Within r²SCAN+rVV10, trigonal BaI₆Pb₂ (P3̄1m) is found to have a formation energy of -1.15 eV per atom.
tetragonal Cd₃I₂Te₂ (P4̄m2) was studied in r²SCAN+rVV10, where its formation energy equals -0.58 eV per atom.
Within GGA-PBEsol, orthorhombic Ni₃P (Pnma) is found to have a formation energy of -0.49 eV per atom. As measured, Ni3P (tetragonal, I-4) has a formation enthalpy of -220.1 kJ/mol (298 K).
Within r²SCAN+U, rosiaite-type MnO₆Sb₂ is found to have a formation energy of -1.76 eV per atom.
GeCl3 (R-3) was studied in r²SCAN+D4, where its formation energy equals -1.06 eV per atom.
GaHCl2 (C2/c) was studied in r²SCAN+D4, where its formation energy equals -0.91 eV per atom.
tetragonal ordered Na₀.₅Li₀.₅RaF₃ (P4/mmm) was studied in r²SCAN+rVV10, where its formation energy equals -3.71 eV per atom.
BiSCl (Pmmn) was studied in r²SCAN+rVV10, where its formation energy equals -0.77 eV per atom. Experiment gives BiSCl (Pnma) a formation enthalpy of -208 kJ/mol (give or take 0.023, at 298 K, from decomposition pressures).
Ta3W2Rh3Si4 (Pm) was studied in r2SCAN meta-GGA, where its formation energy equals -0.62 eV per atom.
trigonal Bi₂PtSe₃Te₂ (P3̄m1) was studied in r²SCAN+D4, where its formation energy equals -0.42 eV per atom.
Within r2SCAN meta-GGA, hexagonal BaCdSn (P6̄2m) is found to have a formation energy of -0.57 eV per atom.
hexagonal Ag₆MgSn (P6̄m2) was studied in r2SCAN meta-GGA, where its formation energy equals -0.04 eV per atom.
monoclinic Al₂Br₆I₂Pb (C2/m) was studied in rev-vdW-DF2, where its formation energy equals -0.95 eV per atom.
TlCu4Te4 (C2/m) was studied in r²SCAN+rVV10, where its formation energy equals -0.12 eV per atom.
rhombohedral Ti₂CH (R3̄m) was studied in GGA-PBE, where its formation energy equals -0.69 eV per atom.
rhombohedral Dy₄Ge₃S₉Se₃ (R3c) was studied in r2SCAN meta-GGA, where its formation energy equals -1.40 eV per atom.
Within r²SCAN+rVV10, monoclinic MgN₃SbZn (P2₁) is found to have a formation energy of -0.30 eV per atom.
Within r²SCAN+rVV10, CsHBrCl (Pmmn) is found to have a formation energy of -1.34 eV per atom.
Within r2SCAN meta-GGA, Yb (Fm-3m) is found to have a formation energy of 0.00 eV per atom.
Within r²SCAN+rVV10, Cd(NO3)Br (P1) is found to have a formation energy of -0.70 eV per atom.
orthorhombic Nb₄Pd (Fmmm) was studied in r²SCAN+rVV10, where its formation energy equals -0.13 eV per atom.
rhombohedral Al₄C₃ was studied in r2SCAN meta-GGA, where its formation energy equals -0.21 eV per atom. As measured, it has a formation enthalpy of -0.31 eV/atom.
tetragonal H₄LiW (I4₁/amd) was studied in r2SCAN meta-GGA, where its formation energy equals -0.06 eV per atom.
Within r²SCAN+D4, tetragonal MoNbSe (P4/nmm) is found to have a formation energy of -0.47 eV per atom.
orthorhombic Sr₂Fe₂F₁₀·H₂O (Cmce) was studied in r²SCAN+U, where its formation energy equals -2.96 eV per atom.
Within r2SCAN meta-GGA, rhombohedral Co₄Ge₃LaP₉ (R3) is found to have a formation energy of -0.56 eV per atom.
Nb3AsTeI5 (Pm) was studied in DFT-LDA, where its formation energy equals -0.47 eV per atom.
Within r2SCAN meta-GGA, RbAlBr4 (Pnma) is found to have a formation energy of -1.61 eV per atom.
trigonal AlAs₂K₃O₆ (P3̄m1) was studied in r2SCAN meta-GGA, where its formation energy equals -1.97 eV per atom.
tetragonal Br₂F₂HgPb₂ (I4/mmm) was studied in HSE06+D3, where its formation energy equals -1.42 eV per atom.
rhombohedral Bi₂Br₂Ca₄Te₃ (R3̄m) was studied in optB86b-vdW, where its formation energy equals -1.48 eV per atom.
Within r2SCAN meta-GGA, triclinic BHO₂ (P1) is found to have a formation energy of -1.98 eV per atom. Experiment gives BHO2 (phase not stated) a formation enthalpy of -794.25 kJ/mol (298.15 K).